* HfSi3O8 (#5), pressurized to 9 GPa: PBE calculated smallest valence-to-conduction band gap at the same k-point 4.104 eV
* ordered Ge0.25Si0.75O2 (#12): HSE06@PBE calculated E_gap 5.5 eV
* CoFe (#221): PBEsol DOS near E_F (about ±0.2 eV) 0.754 states/eV per atom, average Fermi velocity 3.385 10⁵ m/s, spin polarization P close to the Fermi level -63.72 %, largest on-site spin moment 2.684 Bohr magnetons; vs experimental value: ordered moment 3.05 μB (ordered CsCl type, for Fe, approximate)
* MnCdTe2 (#160): LDA (remark: not the ground state) largest on-site spin moment 4.707 Bohr magnetons
* AuSbCl2I2 (#156), pressurized to 3 GPa: PBE+D4 calculated E_gap 0.0 eV
* hexagonal lithium zinc antimonide (#186), pressurized to 6 GPa: r2SCAN ΔV/V_0 -8.878 %
* SnBi2P2I2 (R3m), at 6 GPa: LDA calculated E_gap 0.0 eV
* Ba2Si (Fm-3m): rSCAN V/N 43 Å3/atom
* TaW2 (#69), -0.75% isotropic strain within the (001) plane: EAM (force field) V/N 16 Å3/atom
* YFeTe3 (Pm-3m): PET-OMat-S (machine-learned potential) (remark: without LO-TO splitting) highest-frequency Γ mode without LO–TO splitting 199 cm⁻¹
* ZrPtSi (Pnma): PBE cell length a 6.648 angstrom, lattice parameter b 3.926 angstrom, unit-cell parameter c 7.610 angstrom, D_calc 10.51 g/cm3, mean nearest-neighbor separation 2.589 angstrom; vs experimental value: a = 6.597, b = 3.902, c = 7.539 Å (quoted from experiment, on the paper's own axes)
* orthorhombic germanium monosulfide: r²SCAN+rVV10 heat of formation -0.3 eV per atom; vs experimental value: formation enthalpy -69 kJ/mol, or -0.358 eV/atom (orthorhombic)
* DyMn3CoC (#191): PBE heat of formation -0.1 eV per atom
* SbGaSeTe2 (#160): LDA V/N 27 Å3/atom
* Sr6Pr2Fe4O15 (#5): PBE+U (remark: 4f levels left out) calculated k-mesh bandgap (can be wider than the actual bandgap, values under 0.1 eV given as 0) 2.98 eV
* CdZnSi (#187), pressurized to 4 GPa: PBE V/N 18 Å3/atom
* alpha-sodium hydroxide, -4.5% uniaxial strain parallel to [010]: HSE06@PBE calculated smallest valence-to-conduction band gap at the same k-point 4.724 eV
* AlCu (#166), +1% uniaxial strain parallel to [0001]: PBE calculated E_gap 0.0 eV; vs experimental value: unstrained AlCu (body-centered orthorhombic): band gap 0 eV (metallic, no gap)
* WMoS4 (P-6m2), -1% biaxial strain in the (0001) plane: GFN1-xTB (tight binding) (remark: doubtful: it relaxed to a cell whose proportions differ from the given one's by over 8%) V/N 17 Å3/atom
* WTeMo2O12 (#75), -2.25% isotropic strain within the (100) plane: B3LYP calculated smallest valence-to-conduction band gap at the same k-point 2.304 eV
* Ag5NiSn2 (Pmm2), at 12 GPa: r2SCAN V/N 16 Å3/atom
* RbPb2I5 (#140), +1.5% isotropic strain within the (110) plane: PBEsol V/N 39 Å3/atom
* NaInRe2O8 (#82): r2SCAN (remark: doubtful) average electron effective mass 2.37 m₀
* YTlBr4 (#65), ε = +2.25% along [001], all other strain components zero: WC calculated smallest valence-to-conduction band gap at the same k-point 2.918 eV